Task: estimate the r2SCAN result for Rb2Mg2BiAs (space group #74).
Answer: mean electron mass 0.13 electron masses

Q: What does r²SCAN+rVV10 give for Re at the Co position (ReCo) in Co3Si (space group #194) (1 in 18)?
A: The substitution energy is 0.52 eV.

Task: estimate the r2SCAN result for In substituting for Ga (8-fold site) in Y3Ir2Ga9 (space group C2/m) (1 in 18).
Answer: lattice constant a 13.10 Å, lattice constant b 9.579 Å, lattice constant c 4.224 Å, mean distance from the doped site to its 8 nearest neighbours 2.787 Å and change in volume per atom 1.730 %

Task: estimate the r2SCAN result for a film with its surfaces parallel to the (110) planes of RhZn (about 10 Å thick, with Au for the outermost Rh) (remark: doubtful).
Answer: density of states within about 0.2 eV of the Fermi level 0.396 states/eV per atom

Task: estimate the PBEsol result for ordered Sr0.8Ca0.2O (space group #87).
Answer: elastic constant C13 50.31 GPa, elastic constant C33 188.4 GPa, elastic constant C44 57.45 GPa, Poisson's ratio (Hill average) 0.236, longitudinal speed of sound in a polycrystal 6.096 km/s and transverse speed of sound in a polycrystal 3.585 km/s

Task: estimate the mBJ result for a neutral Sr vacancy in Sr2HFCl2 (space group P-4m2) (24-atom cell).
Answer: net spin moment of the cell 2 μB

Q: What does HSE12s give for ordered K0.5Rb0.5Co2Se2 (space group #65) (remark: doubtful)?
A: The volume is 23.1 Å³ per atom.

Q: What does PBEsol give for ZnLaSn (space group #139) (remark: doubtful: it relaxed to a cell whose proportions differ from the given one's by over 8%)?
A: The volume is 25.3 Å³ per atom.

Q: What does r2SCAN give for a Mg2NiGa3(010) slab (space group #63) (12.7 Å film)?
A: The calculated band gap is 0.00 eV.

Task: estimate the PBEsol result for CaMg3Zn (space group #11).
Answer: volume 24.0 Å³ per atom

Q: What does HSE06 give for a neutral Co antisite on the Ga site (CoGa) (site 2 of 3) in Y4CoGa3 (space group #25) (32-atom cell)?
A: The density of states within about 0.4 eV of the Fermi level is 0.734 states/eV per atom.

Task: estimate the PBEsol result for TlFeBr3 (space group #62).
Answer: energy of formation -0.67 eV per atom

Q: What does r²SCAN+SOC give for PdSe2 (space group Pa-3)?
A: The density of states within about 0.4 eV of the Fermi level is 0.555 states/eV per atom.

Q: What does mTASK give for As at the Cu position (AsCu) in Cu3Au-type PtCu3 (1 in 24)?
A: The density of states within about 0.4 eV of the Fermi level is 0.297 states/eV per atom.

Task: estimate the r2SCAN result for a neutral Cl-site vacancy (VCl) in a sheet of Ag2HfCl6 (36-atom cell, from the pure elements).
Answer: defect formation energy 3.70 eV

Task: estimate the SCAN+rVV10 result for a neutral Pd-site vacancy (VPd) (site 3 of 4) in MgHf2Pd9 (space group #123) (24-atom cell).
Answer: density of states within about 0.4 eV of the Fermi level 0.485 states/eV per atom

Task: estimate the r2SCAN result for a neutral Zr antisite on the In site (ZrIn) in Zr7In (space group #225) (32-atom cell).
Answer: mean outward shift of the defect site's first shell of neighbours 0.032 Å and largest shift of a host atom 0.032 Å

Task: estimate the PBEsol result for a RbMgBi(100) slab (space group #129) (4.9 Å film).
Answer: surface energy 0.36 J/m²

Q: What does vdW-DF-cx give for Cu2Sb-type MnAlGe?
A: The density of states within about 0.4 eV of the Fermi level is 0.520 states/eV per atom, the spin polarisation near the Fermi level is -16.13 % and the largest spin moment on one atom is 2.097 μB.
Measurements on it find an ordered moment of 1.4 μB (powder, for Mn, neutron diffraction).

Task: estimate the EV93 result for a trirutile-type NiTa2O6(001) slab (18.0 Å film).
Answer: largest spin moment on one atom 1.642 μB

Q: What does r2SCAN give for In at the Cd position (InCd) in RaCd2Sb2 (space group #164) (1 in 12)?
A: The lattice constant a is 4.894 Å, the lattice constant c is 8.290 Å, the mean distance from the doped site to its 4 nearest neighbours is 2.944 Å and the change in volume per atom is 0.963 %.

Task: estimate the r²SCAN+D3(BJ)-ATM+SOC result for TiWCN (space group P3).
Answer: density of states within about 0.4 eV of the Fermi level 0.332 states/eV per atom

Q: What does r2SCAN give for a Pb4SnTe5(100) slab (space group #139) (6.8 Å film)?
A: The mean distance to the nearest neighbour is 3.097 Å, the distance between the film's outermost nuclei is 4.522 Å and the shortest distance between two atoms is 3.025 Å.

Task: estimate the r2SCAN result for a neutral Nb vacancy in Hf2ZrNbN4 (space group P4/mmm) (32-atom cell, from the pure elements) (remark: doubtful).
Answer: defect formation energy 0.30 eV

Task: estimate the rVV10 result for VSn2S5Se (space group #8).
Answer: volume 22.8 Å³ per atom

Task: estimate the LAK result for ScIn3Cr2O12 (space group #38) (remark: doubtful: it includes the strain energy of another functional's geometry).
Answer: energy of formation -2.08 eV per atom

Q: What does HSE06 give for a neutral Sn antisite on the Pb site (SnPb) (site 3 of 4) in Pb4Sn3S7 (space group #8) (42-atom cell, from the pure elements) (remark: doubtful: it includes the strain energy of another functional's geometry)?
A: The defect formation energy is 0.46 eV.

Task: estimate the HSE06 result for a neutral La antisite on the Al site (LaAl) in La6Al2O (space group #225) (36-atom cell).
Answer: density of states within about 0.4 eV of the Fermi level 0.809 states/eV per atom

Task: estimate the HSE06 result for a film with its surfaces parallel to the (100) planes of V5GaAl2 (about 9 Å thick ({110} on the underlying tetragonal axes), with In for the outermost Al).
Answer: density of states within about 0.2 eV of the Fermi level 0.469 states/eV per atom

Task: estimate the r²SCAN+rVV10 result for InCuGa2O4 (space group #2).
Answer: density of states within about 0.4 eV of the Fermi level 0.100 states/eV per atom

Q: What does HISS give for a Li3Tl2Br5(010) slab (space group #12) (4.2 Å film) (remark: doubtful: it includes the strain energy of another functional's geometry)?
A: The surface energy is 0.14 J/m².

Task: estimate the r2SCAN result for a Rb3CoH6(110) slab (space group #225) (11.9 Å film).
Answer: calculated band gap 1.52 eV